DFT results

compound; symmetry; system; observed; functional; remark; result
AgSeO3; P21/m, monoclinic; (001) biaxial strain, ε = +3%; -; HSE06; without LO-TO splitting; top zone-centre optical mode 890 cm^-1
MgCdSn2Sb4; I-4; -; -; r2SCAN+rVV10; doubtful: it includes the strain energy of another functional's geometry; formation enthalpy -0.12 eV/atom
GaS; R-3m; -1.5% uniaxial strain along [0001]; unstrained GaS (P63/mmc): volume = 21.57 Å³/atom (diffraction); rev-vdW-DF2; -; mean atomic volume 21.6 A^3/atom
Mg2CdO3; Pmmm; -; -; HSE06; -; calculated electronic band gap 2.69 eV
HfCo2Cu; P4/mmm; -; -; optPBE-vdW; without LO-TO splitting; top zone-centre optical mode 236 cm^-1
SrTiNiAs2; I-4m2; -; -; r2SCAN+rVV10; -; electronic density of states near the Fermi level (within about 0.2 eV) 0.180 states/eV per atom
YCu2Al3; P6/mmm, hexagonal; -; -; LDA; -; electronic density of states near the Fermi level (within about 0.2 eV) 0.259 states/eV per atom
VRuIrGa; F-43m, cubic; pressure: 1.5 GPa; -; HSE06; -; lowest zone-center optical phonon frequency (negative if imaginary) 201.1 cm^-1
NbPdGe; P63mc, hexagonal; using the HfPdGe cell parameters; -; optB86b-vdW; -; calculated electronic band gap 0.00 eV
Mo2SSeTe2; R3m, rhombohedral; -; -; rVV10; -; calculated electronic band gap 0.40 eV
KNaSrSn; F-43m; -; -; r2SCAN+D3(BJ); -; calculated electronic band gap 1.19 eV
Sc3InN4; Pmmm, orthorhombic; biaxially strained by +2.4% in the (010) plane, cell otherwise fixed; -; r2SCAN; -; lowest zone-center optical phonon frequency (negative if imaginary) 109.2 cm^-1
CaS2; Immm, orthorhombic; -; -; PBEsol; without LO-TO splitting; top zone-centre optical mode 461 cm^-1
Mo4C3Si; Pmm2, orthorhombic; -; -; MS-PBEl; -; mean atomic volume 11.5 A^3/atom
ZnHg4SSeTe3; Cm, monoclinic; -; -; PBEsol; -; formation enthalpy -0.22 eV/atom
RbGe2N2I3; Pmmn; -; -; r2SCAN; -; calculated electronic band gap 0.00 eV
BaCu2Te2; P-3m1, trigonal; -; -; DD-r2SCANH; -; calculated electronic band gap 1.41 eV
Cd6Te5Se; Cm, monoclinic; -; -; PBEsol; -; formation enthalpy -0.40 eV/atom
MgHgO2; R-3m, rhombohedral; pressure: 4 GPa; -; PBEsol; -; calculated lowest direct bandgap 2.287 eV
Mg5CdS3Se3; Pmm2, orthorhombic; -; -; HSE06; -; "lattice constant a 3.798 Å; lattice constant b 5.378 Å; unit cell dimension c 11.45 Å; density ρ 4.026 g/cm³; average distance from each atom to its closest neighbor 2.637 Å; mean interatomic distance between sulfur and its 6 nearest neighbouring atoms 2.657 Å"
Mg4GaNbO8; F-43m; -; -; LDA; -; calculated lowest direct bandgap 3.546 eV
TaTi3C4; Pm-3m, cubic; -; -; HSE06; -; electronic density of states near the Fermi level (within about 0.2 eV) 0.153 states/eV per atom
LaZr3; Pmm2; -; -; LDA (VWN); -; "electronic density of states near the Fermi level (within about 0.2 eV) 1.321 states/eV per atom; mean Fermi speed 2.722 10⁵ m/s"
Ba3Sr3Zn2; Immm, orthorhombic; -; -; BEEF-vdW; -; "electronic density of states near the Fermi level (within about 0.4 eV) 1.161 states/eV per atom; ΔH_mix relative to Sr3Zn (P4/mmm) and Ba3Zn (P4/mmm) -1.092 meV per atom"